First-principles data

transition-state theory on rev-vdW-DF2//r2SCAN+rVV10 (no better than guessing on published processes) gives the initial uptake of bis(acetylacetonato)dicarbonylruthenium with no inhibitor on pristine W(110) compared to a-SiO<sub>2</sub> with a surface OH density of 4.1 per nm² (precursor pressure at the surface 10 Pa) (remark: this method missed its lab check on sticking probabilities; first steps on ideal surfaces, not a film's selectivity; one patch of a glass that a learned potential made; the slab has a lower form; this approach missed its lab check on selectivity; uptake on SiO2 is rough; uptake on W(110) may be too high) a log10 of the relative uptake rate on W(110) versus SiO<sub>2</sub> at 250 °C of 11.5 and a log10 of the relative uptake rate on W(110) versus SiO<sub>2</sub> at 350 °C of 10.0. r2SCAN+rVV10 gives a 5-layer stack of BN in Ab Bc Cb Ac Cb stacking (sites labeled bottom to top, uppercase for anions and lowercase for cations) a vdW gap d<sub>vdW</sub> between layers 1 and 2 from the bottom (atomic plane to atomic plane) of 3.278 angstrom, a vdW gap d<sub>vdW</sub> between layers 2 and 3 from the bottom (atomic plane to atomic plane) of 3.276 angstrom, a vdW gap d<sub>vdW</sub> between layers 3 and 4 from the bottom (atomic plane to atomic plane) of 3.262 angstrom and a vdW gap d<sub>vdW</sub> between layers 4 and 5 from the bottom (atomic plane to atomic plane) of 3.275 angstrom. ωB97M-V//PBE0-D3(BJ) predicts that the gas-phase reaction BHF2 → BF2 + H (remark: not checked against measurements) has an enthalpy of reaction at 298 K of 458.3 kJ/mol. CCSD(T)//ωB97X-D3(BJ) gives the gas-phase dipolar dissociation NSi<sub>2</sub>H<sub>6</sub> + e⁻ → SiH<sub>3</sub>N⁺ (rearranged) + SiH<sub>3</sub>⁻ + e⁻ (parent molecule: disilylaminyl radical) (remark: not checked against measurements) a thermochemical threshold at 0 K of 9.68 eV. DFT (PBEsol) predicts that Sc-substituted wurtzite AlN (41.7% of all cation sites) with neighboring c-plane cation layers filled one by one (no external stress, supercell composition Al<sub>28</sub>Sc<sub>20</sub>N<sub>48</sub>, one polar domain) has a stress-form piezoelectric constant (e33) of 1.88 C m⁻², a stress-form piezoelectric constant (e31) of -0.57 C m⁻², a stress-form piezoelectric constant (e15) of -0.33 C m⁻² and a clamped-film piezoelectric coefficient e<sub>31</sub>,f of -1.70 C m⁻². rev-vdW-DF2 predicts that the MgO(100)-supported Ta_4 cluster (bare support) (adsorption only, no surface reaction) (remark: the same calculation in r2SCAN+rVV10 missed its lab check) has an energy of the heaped or upright form less the flat-lying form of 0.83 eV. r2SCAN meta-GGA gives a boron-on-oxygen substitution in low quartz (SiO<sub>2</sub>) (remark: the spin is unsure; a lower state may be missing) an unpaired-spin count for q = +1 of 0.0. LC-ωPBE-D3(BJ)/SMD//B3LYP-D4 predicts that the aqueous cleavage of the Si-N bond of Si(NHSiH3)2F-NHSiH3 (a cluster model of silicon nitride) by HO2⁻ (keeping its O-O bond) (3 additional explicit water molecules, 1 M etchant, associative mechanism) (remark: this method missed its lab check; the change with temperature is unreliable; ωB97M-V's Si-N barriers are far below those from measured etch rates) has a common logarithm of the transition-state theory (TST) rate per bond per second in 1 molar etchant at 80 °C of 5.8. r2SCAN meta-GGA gives SiGe (F-43m) with Sb replacing 3.12% of the Si atoms (7.3×10²⁰ cm⁻³) (ordered alloy supercell, periodic charge-neutral doping, pristine r2SCAN lattice constants) (remark: not checked against measurements) a Δ<sub>SOC</sub>(E<sub>F</sub> − E<sub>C</sub>) for the undoped host with rigid bands at the same electron concentration n of 0.000 eV. a collision-limit estimate on ωB97M(2)//PBE0-D3(BJ) predicts that the gas-phase reaction ZrCl3(Me-amd) → ZrCl3 + Me-amd (Me-amd: N,N'-dimethylacetamidinato) (remark: not checked against measurements) has a log10 of the upper-bound first-order rate constant (s⁻¹) in the high-pressure limit at 200 °C of -32.7, a log10 of the upper-bound first-order rate constant (s⁻¹) in the high-pressure limit at 300 °C of -23.7 and a log10 of the upper-bound first-order rate constant (s⁻¹) in the high-pressure limit at 400 °C of -17.4. r2SCAN+rVV10 gives the reaction Mg-O + HF → Mg-F + H-O of one molecule with one Mg-O bond in MgSiO<sub>3</sub> (amorphous) (at one 2.02 Å bond picked for a low product, with the attacked Mg bonded to 5 O, and the leaving O to 1 Si and 2 Mg at angles of 91° and 137° to the bond) (remark: a learned potential made the glass; other bonds change too; counted from a lower form of the glass) a zero-point energy correction to the pre-reaction complex energy (relative to the free gas and the empty glass) of 0.05 eV and a ZPE correction to the reaction energy (from the gas-phase molecule and pristine glass) of 0.10 eV. DFT-LDA gives polar orthorhombic HfO<sub>2</sub> whose cation sites are 3.12% Al and 3.12% Gd, with 1.56% of the O sites vacant to compensate (stress-free, single Hf<sub>30</sub>AlGdO<sub>63</sub> special quasirandom structure, collective polarization reversal through the nonpolar tetragonal intermediate) (remark: not checked against measurements; the tetragonal structure is distorted) a barrier height for polarization switching of 56.6 meV per formula unit, an energy difference between the reversed and initial states at fixed dopant positions of 5.7 meV per formula unit and a spontaneous polarisation along c, taken as half the switched charge of 50.8 μC/cm2. r2SCAN+rVV10 gives an unsupported 3-cation-layer Hf<sub>0.5</sub>Zr<sub>0.5</sub>O<sub>2</sub> (101) slab cleaved from the centrosymmetric orthorhombic Pbcn phase (indexing cell: 4.9 × 5.7 × 5.2 Å, cation order: alternating Hf/Zr planes, adsorbates: none) (remark: not checked against measurements; the film left that phase as it relaxed, and what it became depends on the search) a half the slab's total excess 2D stress along the 5.69 Å lattice vector (tensile positive) of 1.29 N/m, an excess in-plane normal force per unit width per face perpendicular to the 5.69 Å cell edge (positive in tension) of 5.43 N/m and an excess shear stress abs(σ<sub>12</sub>) per slab surface (axis 1 along the 5.69 Å lattice vector) of 0.07 N/m. DFT (PBEsol) gives oxygen-deficient antipolar Pbca HfO<sub>2</sub> with cation fractions of 6.25% Y and 6.25% Sc compensated by vacancies at 3.12% of the oxygen positions (unstressed, disorder represented by a single Hf<sub>28</sub>Y<sub>2</sub>Sc<sub>2</sub>O<sub>62</sub> quasirandom cell) (remark: not checked against measurements) a total energy relative to the ferroelectric orthorhombic phase (Pca21) of -5.6 meV per formula unit. rev-vdW-DF2 gives the reaction CH3C(O)O* → CH3CO* + O* on Ir(211) a d(C–O) at the transition state for the bond being cleaved of 1.83 angstrom, a magnitude of the TS imaginary frequency with the slab atoms held fixed of 321 cm⁻¹, a net Bader charge of the adsorbate at the transition state of -0.83 e and a ZPE correction to the forward barrier of -0.07 eV. RPBE//rev-vdW-DF2 gives the bond scission of adsorbed SiFCH<sub>3</sub> that gives CH<sub>3</sub>* and SiF* on Si-terminated WSi<sub>2</sub>(112) with the tetragonal crystal structure (remark: not checked against measurements; the surface itself rearranges) a Δ<sub>r</sub>E for separately adsorbed species of -0.14 eV. rev-vdW-DF2 gives NH<sub>2</sub>* on Al-terminated γ-TiAl(110) (1.37 nm² of surface per periodic cell) (remark: not checked against measurements; the surface itself rearranges) a mean energy of formation per adsorbate from NH<sub>3</sub>(g) and H<sub>2</sub>(g) at 5.8 per nm² of -0.83 eV and a mean energy of formation per adsorbate from NH<sub>3</sub>(g) and H<sub>2</sub>(g) at 8.8 per nm² of -0.75 eV. harmonic transition-state theory on optB88-vdW//rev-vdW-DF2 gives the reaction Ru(CH2CHCHCH2)* → Ru(CH2CHCCH2)* + H* on Ru(10-15) (remark: the same calculation in rev-vdW-DF2 missed its lab check on barriers) a lg(k<sub>fwd</sub>/s⁻¹) at 200 °C of 3.5, a lg(k<sub>fwd</sub>/s⁻¹) at 300 °C of 5.1, a lg(k<sub>fwd</sub>/s⁻¹) at 400 °C of 6.3 and a log10 of the site-normalized backward rate constant in s⁻¹ at unit coverages, 300 °C of 5.9. HSE06 hybrid DFT predicts that a-InGaZnO (In:Ga:Zn = 1:2:1) with one O atom replaced by F (O site whose first coordination shell was Ga, Ga, In and Zn at 1.84, 1.93, 2.10 and 2.30 Å, respectively) (remark: a learned potential made the glass; not checked against measurements; one site in one model) has a ΔE<sub>rxn</sub> of O vacancy filling (½F<sub>2</sub> reference, charge 0 → +1, E<sub>F</sub> = E<sub>C</sub>, negative when favored) of -3.59 eV and a ΔE<sub>rxn</sub> of O vacancy filling (½F<sub>2</sub> reference, charge +2 → +1, E<sub>F</sub> = E<sub>C</sub>, negative when favored) of -4.33 eV. harmonic transition-state theory on r2SCAN+rVV10//rev-vdW-DF2 gives the reaction SiIN(CH3)2* → N(CH3)2* + SiI* on Si/Ti-terminated C54-TiSi2(131) (axes a < b < c) (remark: the same calculation in rev-vdW-DF2 missed its lab check on barriers; the surface itself rearranges; the barrier may be far too high, as the path may not begin at the reactant's lowest pose) a log10 of the site-normalized backward rate constant in s⁻¹ at unit coverages, 300 °C of 2.6. ωB97M(2)//PBE0-D3(BJ) predicts that the gas-phase reaction AlEt3 + H2O → AlEt2(OH) + C2H6 (remark: not checked against measurements; the reactants first form a complex; the barrier from the reactants' complex may be much higher) has a single-step enthalpy barrier at 298 K from separated reactants of -11.7 kJ/mol. r2SCAN meta-GGA gives an O atom (bonded to 1 In and 2 Zn; 2.49 Å from the defect) at interstitial H (charge -1; as H on metal; nearest metals Zn at 1.6 Å, In at 2.0 Å, Zn at 3.2 Å, Zn at 3.3 Å and In at 3.7 Å) in reduced-density amorphous InGaZnO<sub>4</sub> (ρ = 5.53 g cm⁻³) (remark: such values missed their lab check; a learned potential made the glass; usually not the lowest form at this charge) a ¹⁷O quadrupolar coupling constant C_Q of 5.54 MHz and an asymmetry η<sub>Q</sub> of the quadrupole coupling tensor of 0.33. optB88-vdW//rev-vdW-DF2 predicts that CHOH adsorbed on Cl-precovered Mo(110) with 8.9 Cl atoms per nm² (1.12 nm² of surface per periodic cell) (remark: the same calculation in rev-vdW-DF2 missed its lab check on clean surfaces; an adsorbed state may be short-lived) has a coverage-induced change in adsorption energy from the clean surface (positive if weaker) of 1.32 eV. ωB97M-V//ωB97X-D3(BJ) gives a ligand-transfer intermediate in the gas-phase reaction TiF<sub>4</sub> + AlI<sub>3</sub> → TiF<sub>3</sub>I + AlFI<sub>2</sub> (singlet state, old and new bonds both present) (remark: not checked against measurements) a H(298 K) − ΣH(free reactants, 298 K) of -66.1 kJ/mol. LC-ωPBE-D3(BJ)/SMD//B3LYP-D4 gives Si-H bond cleavage in Si(GeH<sub>3</sub>)<sub>2</sub>F-H (a cluster model of SiGe) by F⁻ in aqueous solution (3 additional explicit water molecules, 1 M etchant, associative mechanism) (remark: this method missed its lab check) a ΔG<sub>RC</sub> relative to isolated reactants (T = 25 °C) of 32.4 kJ/mol, a Gibbs free energy of the intermediate (adduct) relative to the separated reactants at 25 °C of 9.4 kJ/mol, a G<sub>rel</sub> of the second TS (Si–H bond rupture with H transfer, 25 °C, zero at the isolated reactants) of 104.7 kJ/mol and a Gibbs free energy of the product complex relative to the separated reactants at 25 °C of -63.6 kJ/mol. harmonic transition-state theory on rev-vdW-DF2 gives the H-elimination step cyclo[C(CHCH<sub>3</sub>)CHCHCHCH]* → cyclo[C(CCH<sub>3</sub>)CHCHCHCH]* + H* on a NiAl(110) slab with Al/Ni termination (remark: this method missed its lab check on barriers) a lg(k<sub>fwd</sub>/s⁻¹) at 200 °C of 3.0, a lg(k<sub>fwd</sub>/s⁻¹) at 300 °C of 4.8, a lg(k<sub>fwd</sub>/s⁻¹) at 400 °C of 6.1, a log10 of the site-normalized backward rate constant in s⁻¹ at unit coverages, 300 °C of 8.2 and a common logarithm of the reaction probability per molecule striking the surface from the gas at 300 °C of -2.3. r2SCAN meta-GGA gives an O atom (bonded to 2 In and 1 Ga at 1.87 to 2.13 Å) in amorphous oxide with a metal composition of In:Ga:Zn = 2:1:1 (quenched sample no. 1, free of defects) (remark: such values missed their lab check; a learned potential made the glass) a ¹⁷O quadrupolar coupling constant C_Q of 2.21 MHz and an asymmetry η<sub>Q</sub> of the quadrupole coupling tensor of 0.83. r2SCAN with HSE06 band edges predicts that the molybdenum interstitial in cubic Dy<sub>2</sub>O<sub>3</sub> (remark: a lower state may be missing; an unsure finite-size correction) has a zero-phonon line for hole capture in charge state +2 of 2.92 eV, a d<sub>FC</sub> (hole capture, initial charge state +2) of 0.87 eV, an average phonon energy ⟨ħω⟩ for hole trapping at a defect of charge +2 of 55 meV, a lower bound on the Huang–Rhys factor S for hole capture in charge state +2 of 15.7, a classical activation energy for non-radiative capture of a hole by the defect with charge +2 of 1.20 eV and a 300 K emission peak width (FWHM) for capture of a VBM hole by the +2 charge state of 0.58 eV. RPBE//rev-vdW-DF2 predicts that the IrSi(102) surface (space group Pnma) (outer planes as cut: Si/Ir/Si/Ir at depths of 0.0/0.1/0.4/1.0 Å, axes: 5.6 × 3.3 × 6.3 Å) (remark: not checked against measurements) has an electron work function of 4.90 eV. In the lab, IrSi (Pnma) shows a work function of 5.08 eV (photoemission in UHV). HSE06 hybrid DFT gives the carbon interstitial in monoclinic HfO<sub>2</sub> (space group P2<sub>1</sub>/c) (charge +1, spin 1/2, about C1 symmetry, nucleus: Hf with 7 O at 2.07 to 2.22 Å and 1 C at 2.39 Å, 2.39 Å from the atom with the most spin) (remark: the isotropic part lacks core polarization) a ¹⁷⁷Hf A-tensor eigenvalue of smallest magnitude of -13.8 MHz, a principal component of A(¹⁷⁷Hf) with the second-largest magnitude of -24.3 MHz and a ¹⁷⁷Hf principal hyperfine coupling constant (largest in magnitude) of -26.1 MHz. HSE06 (relaxed in HSE06) gives N<sub>2</sub> as a molecular interstitial in an amorphous oxide with cation composition In:Zn = 1:3 (at a void-edge site hosting molecular N<sub>2</sub> at q = 0, neither N coordinated to a metal, E<sub>F</sub> = E<sub>C</sub>, N<sub>2</sub> gas reference) (remark: a learned potential made the glass; not checked against measurements; without dispersion; one site in one model) an energy of formation for charge state 0 of 1.99 eV. RPBE + defect scattering theory gives interstitial tantalum in Ta<sub>2</sub>Si (space group I4/mcm) (after kicking one silicon atom out of its site) (remark: not checked against measurements; less reliable, as a host atom has left its site; spin-orbit coupling would change it) an orientationally averaged specific residual resistivity (dilute limit) of 79.8 μΩ cm per at.%.